Simulation summary

Crystal & Space group & Theory & Volume [Å³ per atom] & measured \\
\hline
TiFeCo2 & Fm-3m & PBEsol & 11.7 & - \\
tetragonal Pd₂SrGe₂ & I4/mmm, tetragonal & PET-OMAD-S (machine-learned potential) & 19.4 & - \\
hexagonal Ag₄BC₃ & P-6m2, hexagonal & SevenNet-0 (machine-learned potential) & 14.5 & - \\
half-Heusler SnAuSc & - & PBE & 23.0 & volume = 22.04 Å³/atom (diffraction) \\
orthorhombic SnSi₂ & Fddd, orthorhombic & PBEsol & 24.4 & - \\
Laves phase Cu₃Mg₂Si & - & PBEsol & 14.0 & - \\
orthorhombic AlInCdO₄ & Imma, orthorhombic & PBE & 12.6 & - \\
monoclinic GaAl₅P₂As₃Sb & Cm, monoclinic & PBEsol & 23.0 & - \\
TiSiO4 & Cmmm & PBE & 9.4 & - \\
trigonal Ta₃Cr₂VC₆ & P3, trigonal & PBE & 10.8 & - \\
L12 Ag₃Mg & Pm-3m, cubic & PBEsol & 17.0 & volume = 17.34 Å³/atom (diffraction) \\
orthorhombic ordered Al₀.₅Ga₀.₅P₀.₇₅As₀.₂₅ & Amm2, orthorhombic & GFN1-xTB (tight binding) & 22.0 & - \\